First-principles data

1. Li2HgSnS2Te2 [Fmm2, #42]: GGA-PBEsol volume per atom 26.9 Å3/atom
2. ordered RhSbSe0.25S0.75 [R3, #146]: LDA (remark: doubtful) electron band mass 1.50 m0
3. ordered Ga0.4Sc0.6N [C2/m, #12], +2% biaxial strain in the (010) plane: r²SCAN calculated smallest direct gap 2.046 eV
4. Ba2In7Sn [P-4m2]: r²SCAN volume per atom 30.7 Å3/atom
5. calcium pyroniobate (Ca2Nb2O7) [C2/m, #12], +1% biaxial strain in the (001) plane: r²SCAN longest O bond length in the first coordination shell 1.922 Å, ε_zz (z normal to the (001) plane) -1.237 %
6. BaCa2Ag3O6 [C2/m, #12]: GGA-PBEsol volume per atom 14.3 Å3/atom
7. FeIrZn4 [C2/m, #12]: PET-OMat-S (machine-learned potential) B_0 136 GPa
8. Sc6ZnS2 [P-62m], P-62m order with 0% unlike pairs: r²SCAN average DOS within approximately ±0.4 eV of the Fermi level 1.061 states/eV per atom
9. ErOs2 [Fd-3m]: PET-OMat-S (machine-learned potential) lowest zone-center optical phonon frequency (negative if imaginary) 46.43 cm-1
10. VTl2F4 [I4/mmm, #139], -1% biaxial strain in the (110) plane: PET-OMat-S (machine-learned potential) total energy per atom referenced to zero strain 0.674 meV per atom, avg. in-plane stress (+ = tension) -0.594 GPa
11. ZnSe [R-3m]: rev-vdW-DF2 electron band mass 0.19 m0 [experimental value: ZnSe (F-43m): electron mass = 0.16 m_e (298 K, density-of-states)]
12. NaMgScI6 [P312, #149]: SevenNet-l3i5+D3(BJ) (machine-learned potential) C44 7.40 GPa, isotropic Poisson ratio (VRH) 0.332, speed of sound (longitudinal, polycrystalline) 2.725 km s⁻¹, isotropic aggregate V_S 1.368 km s⁻¹, elastic Debye temperature θ_D 138.8 K
13. BaIn2O4 [P2_1/m, #11], +0.8% biaxial strain in the (100) plane: SevenNet-0 (machine-learned potential) volume per atom 16.5 Å3/atom [experimental value: unstrained BaIn2O4 (P21/c): volume = 14.68 Å³/atom (diffraction)]
14. ScHfTi2N4 [P2/m, #10]: PET-OMat-S (machine-learned potential) (remark: without LO-TO splitting) highest Γ-point phonon frequency 596 cm-1
15. aluminium monosulfide (AlS) [Pnnm, #58]: PET-OMat-S (machine-learned potential) G_H 20.04 GPa, isotropic Young's modulus in the Voigt–Reuss–Hill (VRH) scheme 50.27 GPa, isotropic Poisson ratio (VRH) 0.254, speed of sound (longitudinal, polycrystalline) 5.422 km s⁻¹, isotropic aggregate V_S 3.112 km s⁻¹, elastic Debye temperature θ_D 358.3 K
16. AuCu2Al [P4/mmm, #123]: LDA volume per atom 13.2 Å3/atom
17. WCo4Al3 [I4/mmm, #139]: r2SCAN+rVV10 volume per atom 11.9 Å3/atom
18. LaAuZn2Si [Imm2, #44]: r²SCAN volume per atom 19.4 Å3/atom
19. LiMgFeO3 [Imm2], +1.5% uniaxial strain along [001], other dimensions held: LMBJ largest local magnetic moment (spin contribution) 4.090 Bohr magnetons
20. cubic Y2O3 [Ia-3]: MACE-MPA-0 (machine-learned potential) E_form -3.71 eV/atom [experimental value: formation enthalpy = -1878.2 kJ/mol (C-type, 298 K)]
21. Al3P2As [Immm, #71]: SevenNet-l3i5 (machine-learned potential) volume per atom 16.8 Å3/atom
22. In4Pb [P-3m1]: GGA-PBEsol mass density 8.399 g/cm³, mean nearest-neighbour distance 3.279 Å, lattice parameter a 3.365 Å, unit-cell edge length c 13.44 Å, mean Pb-site bond distance (CN = 12) 3.382 Å
23. ordered La2Sn0.5Si0.5Ge2 [P4/m, #83]: GGA-PBEsol E_form -0.76 eV/atom
24. Ca8Co [Fm-3m, #225], -0.75% uniaxial strain along [110]: GGA-PBEsol volume per atom 36.1 Å3/atom
25. LaPtAuAl2 [P4/nmm, #129], on the lattice of LaPtAuGa2: GGA-PBEsol average DOS within approximately ±0.2 eV of the Fermi level 0.623 states/eV per atom
26. FeCuNi3 [Imm2, #44]: r²SCAN average DOS within approximately ±0.2 eV of the Fermi level 0.816 states/eV per atom, spin polarization around the Fermi energy -62.97 %, largest local magnetic moment (spin contribution) 3.072 Bohr magnetons
27. Lu2Co3NiSi4 [Ibam, #72], Ibam order with 50% unlike pairs: HSE (remark: doubtful: it includes the strain energy of another functional's geometry) energy difference ΔE with respect to the C222 ordered configuration -0.829 meV per atom
28. Nb2AuC [P6_3/mmc, #194], +1% biaxial strain in the (11-20) plane: r²SCAN lattice parameter a 3.179 Å, unit-cell edge length c 13.96 Å, mass density 10.83 g/cm³, mean nearest-neighbour distance 2.366 Å, minimum distance from Nb to its nearest neighbors 2.176 Å, longest Nb bond length in the first coordination shell 2.193 Å [experimental value: unstrained Nb2AuC (P63/mmc): a = 3.175, c = 14.062 Å (powder, X-ray diffraction)]
29. Nb2Ti3S2Se8 [P3m1, #156]: PET-OMat-S (machine-learned potential) (remark: doubtful: it includes the strain energy of another functional's geometry) E_form -1.02 eV/atom
30. C6H6IN [P2_1/m, #11]: rVV10 volume per atom 11.6 Å3/atom
31. WCu6Ti5 [Cmmm, #65]: r2SCAN+D3(BJ) average DOS within approximately ±0.4 eV of the Fermi level 0.925 states/eV per atom
32. Ag7Cu [Fm-3m]: r²SCAN volume per atom 16.6 Å3/atom